Calculated properties

We ran DFT-HSE06 on V2MoO6 (space group P-31m) (+1.2% biaxial strain in the (0001) plane) and found that its calculated band gap is 0.00 eV.
We ran DD-RSH-CAM+SOC on C6H14N2O10 (space group P-1, triclinic) and found that its calculated band gap is 7.49 eV.
We ran GW (G0W0 from HSE06) on AuSbTe (space group C2/c, monoclinic) and found that its calculated band gap is 0.82 eV.
We ran DFT-HSE06 on L12 Cu3Pd (+0.75% uniaxial strain along [110]) and found that its calculated band gap is 0.00 eV. In the lab, unstrained Cu3Pd (Fm-3m) shows a band gap of 0 eV (a metal, no gap).
When NiPt2Zr3Ge3 (space group P3m1, trigonal) (+1% biaxial strain in the (11-20) plane, other dimensions held) is calculated with DSH+SOC, the calculated band gap is 0.80 eV.
We ran WC on FeNiAl2 (space group P4/mmm) and found that its calculated band gap is 0.00 eV.
We ran r2SCAN+D3(BJ)-ATM on C5H6N2S5 (space group P-1) and found that its calculated band gap is 1.06 eV.
We ran DFT (LDA) on InAl3BP5 (space group R3m) (on the lattice of InAl3BAs5) and found that its calculated band gap is 0.24 eV.
We ran HSE06+D3(BJ) on ZrTe2 (space group P63mc, hexagonal) (+3.6% uniaxial strain along [11-20]) and found that its calculated band gap is 0.00 eV.
When CaO2 (space group I41/amd, tetragonal) is calculated with DFT-HSE06 (remark: doubtful), the calculated band gap is 1.22 eV.
We ran r2SCAN+rVV10 on WNiP2 (space group P63/mmc, hexagonal) and found that its calculated band gap is 0.00 eV.
We ran r2SCAN+D3(BJ) on AlInCl6 (space group C2, monoclinic) (+0.5% uniaxial strain along [100]) and found that its calculated band gap is 4.39 eV.
We ran DFT-r2SCAN on Zn3Hg3S4Se2 (space group P3m1, trigonal) (+0.75% uniaxial strain along [11-20]) and found that its calculated band gap is 0.18 eV.
We ran HSE12s+SOC on PtPd2Au (space group P4/mmm) (+1% biaxial strain in the (001) plane) and found that its calculated band gap is 0.00 eV.
We ran DFT-PBEsol on Sn2LaKO6 (space group P4/mmm, tetragonal) (+2.4% uniaxial strain along [100]) and found that its calculated band gap is 1.28 eV.
When CS14 (space group R-3m) (at 6 GPa) is calculated with r2SCAN0, the calculated band gap is 4.01 eV.
When SnSe2 (space group I4/mcm, tetragonal) is calculated with DFT-HSE06, the calculated band gap is 0.00 eV. Experimentally, SnSe2 (1T layered hexagonal (trigonal), P-3m1) has a band gap of 1.0 eV (optical absorption).
When K2TeO2F4 (space group I4/m, tetragonal) (on the lattice of Rb2TeO2F4) is calculated with DFT-HSE06, the calculated band gap is 5.33 eV.
When WNb6Si (space group Pm-3, cubic) (on the lattice of V6WSi) is calculated with DFT-r2SCAN, the calculated band gap is 0.00 eV.
When ZnPt2Ca2 (space group Immm, orthorhombic) is calculated with HISS+SOC, the calculated band gap is 0.00 eV.
We ran HSE12 on HgK2SiTe4 (space group P4/nbm, tetragonal) (P-42m order with 100% unlike pairs) and found that its calculated band gap is 1.67 eV.
We ran GW (G0W0 from PBE) on Ge4SSe3 (space group Pm, monoclinic) (+2% uniaxial strain along [010], other dimensions held) and found that its calculated band gap is 1.49 eV. When GeS0.25Se0.75 (alloy, Pnma) is measured, the band gap is 1.27 eV (nanostructure, diffuse reflectance).
When MgCu2Sr2O2Se2 (space group I4/mmm, tetragonal) is calculated with DFT-HSE06, the calculated band gap is 2.40 eV.
When MgSnSi2O7 (space group C2) is calculated with DFT-HSE06, the calculated band gap is 5.51 eV.
When Al3Nb5C (space group P63/mcm, hexagonal) is calculated with MS0, the calculated band gap is 0.00 eV.
When La2GeBr2 (space group P-3m1) (+3.38% shear strain between [1-100] and [11-20]) is calculated with rev-vdW-DF2, the calculated band gap is 0.24 eV.
We ran optB88-vdW on Pd3SeS5 (space group R3, rhombohedral) (+2% biaxial strain in the (0001) plane) and found that its calculated band gap is 0.00 eV.
When AuS2TaO7 (space group Cmcm, orthorhombic) is calculated with DD-r2SCANH, the calculated band gap is 3.59 eV.
We ran DFT-HSE06 on Al4CuPt5 (space group P4/mmm, tetragonal) and found that its calculated band gap is 0.00 eV.
We ran r2SCAN+SOC on Pt2La8Se2TeS3 (space group C2/m, monoclinic) (-2.25% biaxial strain in the (100) plane, other dimensions held) and found that its calculated band gap is 0.00 eV.
When YNa2SbO4 (space group P2/m, monoclinic) is calculated with DD-PBE0, the calculated band gap is 2.61 eV.
When Zr3TiCo4Ge4 (space group Pm) (+0.8% uniaxial strain along [100]) is calculated with DFT-PBEsol, the calculated band gap is 0.00 eV.